Calculated properties

ordered Cd0.5Mg0.5S0.5Te0.5 in #25 / PET-OMAD-S+D3(BJ) (machine-learned potential) / V/N: 27.3 Å³/atom
corundum-type indium sesquioxide, -1.5% biaxial strain in the (11-20) plane / r²SCAN / V/N: 12.5 Å³/atom; vs experiment: unstrained In2O3 (R-3c): volume = 12.61 Å³/atom (diffraction)
B19 TiPd in #51 / EAM (force field) / V/N: 16.6 Å³/atom; vs experiment: TiPd (Pm-3m): volume = 16.08 Å³/atom (diffraction)
AuGaSTe in I212121 / optB88-vdW / V/N: 26.1 Å³/atom
CsKRb2Mg4Bi4 in I4mm / r²SCAN+D3(BJ)-ATM+SOC / V/N: 35.4 Å³/atom
Rh3Cu2In in #123 / PET-OMat-S (machine-learned potential) / V/N: 14.4 Å³/atom
CuAl2-type AgIn2 / GGA-PBEsol / V/N: 21.8 Å³/atom; vs experiment: volume = 22.17 Å³/atom (diffraction)
RaAuTeF in #129 / r²SCAN / V/N: 25.8 Å³/atom
Nb2CuCS2 in #156, at 2.5 GPa / r²SCAN / V/N: 14.5 Å³/atom
Mg3SSeTe in #8 / HISS+SOC / V/N: 27.0 Å³/atom
ordered Mg0.8Zn0.2S0.4Se0.2Te0.4 in #8 / r²SCAN / V/N: 26.5 Å³/atom
In2GaBSb4 in Pmm2 / GGA-PBEsol / V/N: 28.3 Å³/atom